Computed values

1. Mn4WNb (10-10) surface (P-3m1, No. 164), film 4.1 angstroms in thickness: PBEsol+DMFT largest lasting moment of a d shell in the paramagnet 3.132 μB, largest instantaneous moment of a d shell 3.397 μB
2. NiCo (R-3m, No. 166): DFT-PBEsol density of states within about 0.2 eV of the Fermi level 1.123 states/eV per atom, mean Fermi velocity 3.023 10⁵ m/s, spin polarisation near the Fermi level -71.43 %, largest spin moment on one atom 1.639 μB; vs measured: NiCo (alloy, Fm-3m): ordered moment = 1.8 μB (for Co, neutron diffuse scattering)
3. Rh14CuAl (P4/mmm), neutral Cu-on-Rh antisite (site 2 of 5), 32-atom cell: optB86b-vdW density of states within about 0.4 eV of the Fermi level 1.346 states/eV per atom
4. AsP (P21/m, No. 11), atomically thin sheet, 2 layers thick: MS1 electron affinity 4.14 eV
5. Pb2OF2 (100) surface (P42/nmc, No. 137), film 16.3 angstroms in thickness: DFT-HSE06 calculated band gap 4.19 eV
6. alpha-anhydrous magnesium chloride: HSE06+D3 calculated band gap 7.05 eV; vs measured: band gap = 9.2 eV
7. Ga6PAs4Sb (Cm, No. 8): DFT-HSE06 calculated widest gap near the Fermi level 0.865 eV, calculated gap between filled and empty levels 0.865 eV
8. Y6PAs5 (C2/m, No. 12), Sr-for-Y substitution (SrY) (site 1 of 2), 1 out of 18: DFT-HSE06 substitution energy 1.97 eV
9. distrontium silicate (Sr2SiO4) (Fddd, No. 70), (010) surface, film 5.1 angstroms in thickness: r2SCAN+D3(BJ)-ATM electron affinity 2.04 eV
10. GaRh2Ta (110) surface (P4/mmm, No. 123), film 4.1 angstroms in thickness: PBEsol+DMFT largest lasting moment of a d shell in the paramagnet 0.017 μB, largest instantaneous moment of a d shell 1.224 μB, mass enhancement of the quasiparticles 1.046
11. IrLiCs2Br6 (P-3m1, No. 164): DFT (LDA) calculated widest gap near the Fermi level 1.594 eV, calculated gap between filled and empty levels 1.594 eV
12. Ru4Mo11MnC8N8 (P3m1, No. 156): DFT-r2SCAN lattice constant a 5.759 Å, lattice constant c 11.14 Å
13. MnCa2Br6, atomically thin sheet: HLE17 largest spin moment on one atom 4.613 μB
14. Ag12Ba (C2/m, No. 12), neutral Ag vacancy defect (VAg) (site 1 of 3), 26-atom host supercell, Ba-rich regime: DFT-r2SCAN formation energy 0.80 eV
15. AlZnMg3 (C2/m, No. 12): rev-vdW-DF2 density of states within about 0.2 eV of the Fermi level 0.325 states/eV per atom
16. NiCaAsN (P4/nmm, No. 129): r2SCAN+rVV10 formation energy -0.80 eV per atom
17. In3AuCo (11-20) surface (P3m1, No. 156), film 4.5 angstroms in thickness: optB88-vdW work function 4.20 eV
18. CsCl2 (C2/m, No. 12): DFT-HSE06 calculated band gap 3.41 eV
19. Al6RhIrNb4 (P-3m1, No. 164): SCAN density of states within about 0.4 eV of the Fermi level 0.521 states/eV per atom
20. Ag2TeI6, Bi-for-Te substitution (BiTe) in a sheet, 1 out of 4: PBEsol+D3 substitution energy -1.02 eV
21. NiRh4 (Immm, No. 71): PET-OMat-S (machine-learned potential) lowest optical phonon at the zone centre (negative if imaginary) 113.8 cm⁻¹
22. KTlS (P21/m), (100) surface, 11.1 Å film: DFT-HSE06 mean distance to the nearest neighbour 2.939 Å, distance between the film's outermost nuclei 8.945 Å, shortest distance between two atoms 2.783 Å
23. ZrPd5Ag2 (I4/mmm), (100) surface, 8.1 Å film: DFT-HSE06 density of states within about 0.2 eV of the Fermi level 0.191 states/eV per atom
24. RhScLiSb (F-43m, No. 216), neutral Rh-on-Li antisite (RhLi), 64-atom simulation cell, with respect to the elemental phases: r2SCAN+D3(BJ) formation energy 1.08 eV
25. Ta3Mo (Pmma), neutral Ta vacancy (site 2 of 3), 32-atom cell, Mo-rich: r2SCAN+SOC (remark: doubtful: it includes the strain energy of another functional's geometry) formation energy 3.29 eV
26. MnPtCuAl, (110) film, about 11 Å thick, with In for the outermost Al: BEEF-vdW magnetic moment 0.98 μB per atom
27. Ag2CaTeSe4 (Imma, No. 74), neutral Te-on-Ca antisite (TeCa), 32-atom simulation cell, with respect to the elemental phases: DFT-PBEsol formation energy 3.42 eV
28. half-Heusler RuHfSb (110) surface, film 8.8 angstroms in thickness: DFT-PBEsol density of states within about 0.2 eV of the Fermi level 1.016 states/eV per atom
29. SrAs2S4 (P1, No. 1): AM05 calculated widest gap near the Fermi level 1.373 eV, calculated gap between filled and empty levels 1.373 eV
30. CoNi3In12 (Amm2): PET-OMat-S (machine-learned potential) highest zone-centre vibration of the computed cell 215.5 cm⁻¹, energy of mixing from CoIn3 and NiIn3 in the P42/mnm structure 0.600 meV/atom
31. SrY2F8 (P4/mmm), S substituting for F, 1 in 24: DFT (LDA) net spin moment of the cell 1 μB, largest spin moment on one atom 0.803 μB
32. rhombohedral AlBiO3: HSE03 calculated band gap 3.79 eV